Simulation summary

| Formula | Symmetry | System | Functional | Result | expt. |
|---|---|---|---|---|---|
| MgZnO2 | Pm | - | r²SCAN | lattice parameter a 4.542 Å; lattice parameter b 3.230 Å; unit cell dimension c 9.666 Å; crystallographic density D_x 4.274 g/cm^3; mean nearest-neighbour distance 1.966 Å; lattice angle β of the conventional cell 90.00 degrees | - |
| CuFeSe2 | P3m1 | -0.75% biaxial strain in the (0001) plane | PBE | lattice parameter a 3.877 Å; unit cell dimension c 6.563 Å; crystallographic density D_x 5.392 g/cm^3; mean nearest-neighbour distance 2.376 Å; d_min(Se–first shell) 2.340 Å; maximum distance from Se to its first-shell neighbors 2.426 Å | unstrained CuFeSe2 (eskebornite, Pm-3m): density 5.35 g/cm³ (directly measured) |
| In₄NP₂As | R3m | - | PBEsol | lattice parameter a 4.033 Å; unit cell dimension c 39.92 Å; crystallographic density D_x 5.405 g/cm^3; mean nearest-neighbour distance 2.413 Å | - |
| ordered In₀.₁₂₅Ga₀.₁₂₅Al₀.₇₅N | Pm | under uniaxial strain of +2.4% in the [010] direction | PBEsol | lattice parameter a 5.456 Å; lattice parameter b 3.241 Å; unit cell dimension c 10.20 Å; crystallographic density D_x 4.220 g/cm^3; mean nearest-neighbour distance 1.911 Å; d_min(N–first shell) 1.840 Å | - |
| ordered Ga₀.₅In₀.₅As₀.₅Sb₀.₅ | R3m | - | LDA | lattice parameter a 4.277 Å; unit cell dimension c 20.93 Å; crystallographic density D_x 5.726 g/cm^3; mean nearest-neighbour distance 2.525 Å; d_min(In–first shell) 2.620 Å; maximum distance from In to its first-shell neighbors 2.797 Å | - |
| CuCo2AlO4 | C2/m | at 3 GPa | PBE | lattice parameter a 11.64 Å; lattice parameter b 2.861 Å; unit cell dimension c 4.936 Å; crystallographic density D_x 5.556 g/cm^3; mean nearest-neighbour distance 1.895 Å; d_min(Cu–first shell) 1.906 Å | - |
| α-Ti | P63/mmc | - | PBEsol | lattice parameter a 2.904 Å; unit cell dimension c 4.593 Å; crystallographic density D_x 4.740 g/cm^3; mean nearest-neighbour distance 2.843 Å | a = 2.95, c = 4.69 Å (hcp, 293 K, derived from rounded cell volume and c/a), density 4.5 g/cm³ (α, hexagonal) |
| MnTb₄Sb₂ | I4/m | - | PBE | lattice parameter a 11.71 Å; unit cell dimension c 5.756 Å | - |
| AlGa₂P₃ | I4̄m2 | at 4 GPa | PBE | lattice parameter a 3.836 Å; unit cell dimension c 16.25 Å; crystallographic density D_x 3.603 g/cm^3; mean nearest-neighbour distance 2.346 Å; d_min(Ga–first shell) 2.347 Å; maximum distance from Ga to its first-shell neighbors 2.351 Å | - |
| ordered HgSe₀.₈Te₀.₂ | I4̄m2 | under uniaxial strain of -1% in the [001] direction | r²SCAN | lattice parameter a 4.469 Å; unit cell dimension c 30.82 Å; crystallographic density D_x 7.805 g/cm^3; mean nearest-neighbour distance 2.702 Å; d_min(Te–first shell) 2.813 Å; maximum distance from Te to its first-shell neighbors 2.813 Å | - |
| ordered W₀.₅Mo₀.₅ | Cmme | -0.75% (001) biaxial strain | PBEsol | lattice parameter a 3.114 Å; lattice parameter b 4.410 Å; unit cell dimension c 8.950 Å; crystallographic density D_x 15.12 g/cm^3; mean nearest-neighbour distance 2.699 Å; d_min(W–first shell) 2.699 Å | - |
| GaAlP2 | Cm | - | r²SCAN | lattice parameter a 14.33 Å; lattice parameter b 3.853 Å; unit cell dimension c 9.205 Å; crystallographic density D_x 3.232 g/cm^3; mean nearest-neighbour distance 2.362 Å | - |
| GeSb₂S₂Te₂ | I4̄m2 | - | PBEsol | lattice parameter a 5.806 Å; unit cell dimension c 10.68 Å; crystallographic density D_x 5.862 g/cm^3; mean nearest-neighbour distance 2.767 Å | - |
| Ni₂CoSi₂ | I4/mmm | at 3 GPa | PBE | lattice parameter a 3.406 Å; unit cell dimension c 10.40 Å; crystallographic density D_x 6.397 g/cm^3; mean nearest-neighbour distance 2.328 Å; ⟨d⟩ from the Co site to its 16 NNs 2.882 Å | - |
| SnMg₃Se₂Te₂ | Pmmm | - | r²SCAN | lattice parameter a 4.103 Å; lattice parameter b 5.987 Å; unit cell dimension c 8.252 Å; crystallographic density D_x 4.954 g/cm^3; mean nearest-neighbour distance 2.872 Å | - |
| CsRbCoF4 | Pnma | - | PBE+U | lattice parameter a 8.340 Å; lattice parameter b 6.546 Å; unit cell dimension c 11.19 Å | - |
| B2 nickel monoaluminide | - | under uniaxial strain of +2% in the [111] direction | PBE | lattice parameter a 2.904 Å; crystallographic density D_x 5.811 g/cm^3; mean nearest-neighbour distance 2.502 Å; d_min(Al–first shell) 2.502 Å; maximum distance from Al to its first-shell neighbors 2.555 Å; mean transverse normal strain -0.381 % | unstrained NiAl (B2, Pm-3m): density 5.9 g/cm³; unstrained NiAl (Pm-3m): a = 2.88 Å |
| cubic PTO | Pm3̄m | - | r²SCAN | lattice parameter a 3.940 Å; crystallographic density D_x 8.231 g/cm^3; mean nearest-neighbour distance 2.133 Å | a = 3.97 Å (cubic); PbTiO3 (P4mm): density 7.9 g/cm³ (single crystal) |
| Rb2CoC2O6 | Fdd2 | - | PBE+U | lattice parameter a 12.17 Å; lattice parameter b 17.94 Å; unit cell dimension c 6.745 Å | - |
| ordered In₀.₅Al₀.₅P | R3m | at 8 GPa | PBEsol | lattice parameter a 3.893 Å; unit cell dimension c 19.11 Å; crystallographic density D_x 4.047 g/cm^3; mean nearest-neighbour distance 2.340 Å; ⟨d⟩ from the P site to its 4 NNs 2.388 Å | - |
| Al₂NiRu | P4/mmm | at 6 GPa | PBE | lattice parameter a 2.970 Å; unit cell dimension c 5.672 Å; crystallographic density D_x 7.093 g/cm^3; mean nearest-neighbour distance 2.532 Å | - |
| W5GeSi9 | Fmm2 | -1.6% uniaxial strain along [010] | PBE | lattice parameter a 4.593 Å; lattice parameter b 22.56 Å; unit cell dimension c 7.930 Å; crystallographic density D_x 10.06 g/cm^3; mean nearest-neighbour distance 2.596 Å; d_min(W–first shell) 2.581 Å | - |
| SnIn₃Ag₃Sb | Pmm2 | under uniaxial strain of -2.4% in the [010] direction | PBEsol | lattice parameter a 4.389 Å; lattice parameter b 5.826 Å; unit cell dimension c 7.159 Å; crystallographic density D_x 8.243 g/cm^3; mean nearest-neighbour distance 2.875 Å; d_min(Ag–first shell) 2.819 Å | - |
| Al₂NP | R3m | -1% (112̄0) biaxial strain | PBEsol | lattice parameter a 3.427 Å; unit cell dimension c 17.27 Å; crystallographic density D_x 2.782 g/cm^3; mean nearest-neighbour distance 2.015 Å; d_min(Al–first shell) 1.892 Å; maximum distance from Al to its first-shell neighbors 2.057 Å | - |